## rhombohedral ordered Si₀.₅Ge₀.₁Sn₀.₄ (#160), 4 GPa
DFT-HSE06 results
calculated smallest direct gap: 0.361 eV

## rhombohedral ordered ZnGa₀.₅Al₁.₅O₄ (#166), under biaxial strain of +1.2% in the (0001) plane
DFT (LDA) results
calculated smallest direct gap: 3.436 eV

## trigonal Sc₅YO₉ (#157)
DFT-HSE06 results
calculated smallest direct gap: 5.228 eV

## tetragonal Al₂TeSe₄ (#87)
DFT-HSE06 results
calculated smallest direct gap: 2.636 eV

## LiIrO2 (P-3m1)
DFT-HSE06 results
calculated smallest direct gap: 3.442 eV

## Ba2BiSbO6 (R-3), at 2 GPa
HISS results
calculated smallest direct gap: 4.616 eV

## orthorhombic lutetium sulfide (#62), in the Sb₂S₃ lattice
DSH results
calculated smallest direct gap: 3.174 eV

## rhombohedral CdZn₆S₇ (#160), shear strain of +3.6% between the [112̄0] and [0001] directions
DFT-HSE06 results
calculated smallest direct gap: 2.740 eV
strain energy per atom: 2.235 meV/atom
shear stress σs: 0.959 GPa

## orthorhombic AsPO₄ (#63)
DD-RSH-CAM results
calculated smallest direct gap: 7.338 eV

## triclinic BeZnSn₂Sb₃P (#1)
evGW0@r2SCAN results
calculated smallest direct gap: 0.862 eV

## monoclinic Cu₂ZnSiS₃Se (#8)
r2SCAN50 results
calculated smallest direct gap: 5.023 eV

## cubic magnesium hexafluorotitanate (#225)
DFT-HSE06 results
calculated smallest direct gap: 6.844 eV

## tetragonal CsCaBN₂ (#119)
DFT-HSE06 results
calculated smallest direct gap: 1.561 eV

## hexagonal ordered W₀.₂₅Mo₀.₇₅S₂ (#187)
HSE06+D3(BJ) results
calculated smallest direct gap: 2.112 eV
directional harmonic mean hole mass ⟨1/mh*⟩⁻¹: 0.618 m0
Voigt–Reuss–Hill shear modulus: 57.49 GPa
Hill Young's modulus EH: 137.6 GPa
elastic stiffness c11: 274.3 GPa
elastic stiffness c12: 63.45 GPa

## α-cesium antimony chloride (#164), in the Cs₃As₂Cl₉ lattice
DFT-r2SCAN results
calculated smallest direct gap: 2.391 eV
expt.: unstrained Cs3Sb2Cl9 (orthorhombic beta phase, Pnma): optical gap = 2.86 eV (UV-vis absorption)

## alpha-silicon nitride
GFN1-xTB (tight binding) results
calculated smallest direct gap: 4.817 eV
expt.: optical gap = 5.6 eV (powder, diffuse reflectance edge)

## orthorhombic ordered Cd₀.₂₅Zn₀.₇₅Se₀.₂₅Te₀.₇₅ (#38)
M08-HX results
calculated smallest direct gap: 4.248 eV

## orthorhombic AlB₂N₃ (#36), 12 GPa
MN12-SX results
calculated smallest direct gap: 6.300 eV

## NaAlI4 (I-4)
DD-RSH-CAM results
calculated smallest direct gap: 6.504 eV

## hexagonal ordered PbSe₀.₅Te₀.₅ (#187)
HISS+SOC results
calculated smallest direct gap: 0.190 eV
expt.: PbSe0.5Te0.5 (alloy, Fm-3m): band gap = 0.3 eV (300 K, optical gap)

## In4PSb3 (P-4m2)
HSE12s results
calculated smallest direct gap: 0.346 eV

## LiHfIrGe (F-43m), +4.5% shear strain between [001] and [110]
DFT-PBEsol results
calculated smallest direct gap: 1.392 eV

## GaAl4N5 (Immm), at 9 GPa
DFT-HSE06 results
calculated smallest direct gap: 5.138 eV

## orthorhombic silver(III) oxide (#43)
DFT-r2SCAN results
calculated smallest direct gap: 0.887 eV

## triclinic ordered CuIn₀.₅Al₀.₅TeSe (#1)
DFT-HSE06 results
calculated smallest direct gap: 1.470 eV

## hexagonal ordered In₁.₅Al₀.₅O₃ (#187), +1.6% [112̄0] uniaxial strain
GW (G0W0@HSE06) results
calculated smallest direct gap: 3.725 eV

## ScAlN2 (P3m1), -2.25% uniaxial strain along [11-20]
rev-vdW-DF2 results
calculated smallest direct gap: 3.028 eV

## tetragonal K₂CdSiS₄ (#121)
DFT-HSE06 results
calculated smallest direct gap: 4.162 eV

## tetragonal CsCdSb (#129), in the CsCdAs lattice
DFT-HSE06 results
remark: doubtful
calculated smallest direct gap: 0.362 eV

## Mg2TiO4 (C2/m), on the lattice of Mg2ZrO4
DFT-HSE06 results
calculated smallest direct gap: 4.094 eV

## trigonal ZrP₂O₆F₂ (#164)
HSE06+D3(BJ) results
calculated smallest direct gap: 6.090 eV
Voigt–Reuss–Hill shear modulus: 30.52 GPa
Hill Young's modulus EH: 72.79 GPa
elastic stiffness c11: 169.4 GPa
elastic stiffness c12: 57.53 GPa
elastic stiffness c13: 17.79 GPa

## LiTaN2 (R-3m)
DFT-r2SCAN results
calculated smallest direct gap: 2.235 eV